compound & space group & functional & mean atomic volume [Å³/atom] & experimental value \\
\hline
HgAu2S2 & No. 72 & r2SCAN+rVV10 & 24 & - \\
TiSnSb & No. 70 & DFT-r2SCAN & 22 & volume = 21.56 Å³/atom (diffraction) \\
HoCuSb2 & No. 129 & DFT-r2SCAN & 22 & - \\
PbCu2O4 & No. 88 & DFT-r2SCAN & 11 & - \\
Ti3Ta2Al15 & No. 139 & DFT-PBE & 16 & - \\
tolovkite (IrSbS) & - & r2SCAN+rVV10 & 18 & IrSbS (Pca21): volume = 18.23 Å³/atom (diffraction) \\
ordered W0.75Mo0.25Si2 & No. 21 & DFT-r2SCAN & 13 & - \\
Eu2HfO4 & No. 139 & r2SCAN+rVV10 & 15 & - \\
Ag2BrCl & P4/mmm & r2SCAN+rVV10 & 22 & - \\
BaLu2Se4 & No. 63 & DFT-r2SCAN & 28 & BaLu2Se4 (Pnma): volume = 27.54 Å³/atom (293 K, diffraction) \\
MnFeO2 & C2/m & r2SCAN+U+rVV10 & 10 & - \\
SrGe(BO3)2 & No. 14 & DFT-r2SCAN & 11 & - \\
Na2Pt9Tl8 & No. 191 & DFT-r2SCAN & 21 & - \\
spinel CdCr2S4 & - & DFT-PBE & 20 & volume = 19.05 Å³/atom (diffraction) \\
MgMnAs & P-62m & DFT-r2SCAN & 17 & - \\
MnBrCl & No. 62 & r2SCAN+U & 25 & - \\
Cs2TeOF4 & Cmcm & DFT-r2SCAN & 22 & volume = 21.96 Å³/atom (diffraction) \\
NdAl3C3 & No. 160 & r2SCAN+rVV10 & 13 & - \\
MgCd2WO6 & No. 146 & r2SCANh & 12 & - \\
Fe3O2F5 & No. 65 & r2SCAN+U & 13 & - \\
rutile-type CrO2 & - & DFT-HSE06 & 9 & volume = 9.50 Å³/atom (diffraction) \\
LiAgSe & No. 1 & DFT-r2SCAN & 20 & - \\
Rb7Mn2F11 & I4/mmm & r2SCAN+U & 19 & - \\
Cr3MnB4 & No. 25 & DFT-PBE & 8 & - \\
ScNbO4 & No. 14 & DFT-r2SCAN & 12 & - \\
NaBiF6 & No. 148 & r2SCAN+rVV10 & 15 & volume = 16.36 Å³/atom (diffraction) \\
NaHCl2 & No. 166 & DFT-PBE & 24 & - \\
Ga2HfTe4 & No. 156 & r2SCAN+D4 & 31 & - \\
UVN3 & No. 62 & DFT-r2SCAN & 11 & - \\
ScRhGe2 & No. 62 & DFT-r2SCAN & 17 & - \\
CsICl2 & No. 60 & r2SCAN+rVV10 & 38 & CsICl2 (R-3m): volume = 35.27 Å³/atom (diffraction) \\
LiBa2Mg3 & No. 194 & DFT-r2SCAN & 34 & - \\